First-principles data

1. orthorhombic GaB₄P₄Sb in Imm2, no. 44: r2SCAN+SOC (remark: doubtful: it includes the strain energy of another functional's geometry) E_form -0.15 eV/atom
2. orthorhombic CuAgCaSi₂ in F222, no. 22: DFT-r2SCAN electronic DOS in a window of about ±0.4 eV centered on the Fermi energy 0.293 states/eV per atom, maximum phonon frequency at Γ (simulation cell) 439.5 cm⁻¹
3. monoclinic TiHfZnMgN₄ in P2/m, no. 10, +2.4% biaxial strain parallel to (001): MACE-MPA-0+D3(BJ) (machine-learned potential) energy relative to the unstrained structure 15.98 meV per atom, mean in-plane normal stress in the tension-positive convention 9.819 GPa
4. orthorhombic VWSiGe in Pmm2, no. 25: DFT-r2SCAN mass density 9.569 g/cc, average nearest-neighbor distance 2.534 Å, a 3.097 Å, lattice parameter b 7.458 Å, unit cell dimension c 5.040 Å, ⟨d_NN⟩ (V site, 12-fold coordination) 2.775 Å
5. orthorhombic Au₃Pt₂Y in Imm2, no. 44: DFT-HSE06 E_form -0.68 eV/atom
6. tetragonal AlFeCo₂ in P4/mmm, no. 123: BLYP electronic DOS in a window of about ±0.2 eV centered on the Fermi energy 0.398 states/eV per atom, mean Fermi speed 4.000 10⁵ m/s, spin polarisation in the vicinity of the Fermi level 14.91 %, largest atomic spin magnetic moment 2.733 μ_B; vs experiment: CoFe0.5Al0.5 (Pm-3m): ordered moment 2.68 μB (film, 10 nm, for Fe, 300 K, XMCD sum rules)
7. CsCl-type CsI in Pm3̄m, no. 221, under 2 GPa: DFT-r2SCAN bulk elastic modulus 22 GPa; vs experiment: CsI (CsCl structure, Pm-3m): bulk modulus 11.9 GPa (from equation-of-state fit, high-pressure X-ray diffraction)
8. tetragonal PbSnIn₂ in I4̄m2, no. 119, under uniaxial strain of +2% in the [010] direction: DFT-r2SCAN volume per atom 28.1 Å³ per atom
9. orthorhombic Ca₃MgO₄ in Pmmm, no. 47: DFT (LDA) (remark: doubtful: it includes the strain energy of another functional's geometry) E_form -3.34 eV/atom
10. rhombohedral GeSb₂STe₃ in R3m, no. 160: r2SCAN+rVV10 (remark: doubtful: the gap is so narrow that the bands may be inverted) conduction-band effective mass 0.18 m_e
11. V5Mo2 in I4/mmm, at 5 GPa: HSE03 electronic DOS in a window of about ±0.2 eV centered on the Fermi energy 0.986 states/eV per atom
12. rhombohedral Au₃In₂Sb₅ in R3m, no. 160: MACE-MPA-0 (machine-learned potential) E_form 0.02 eV/atom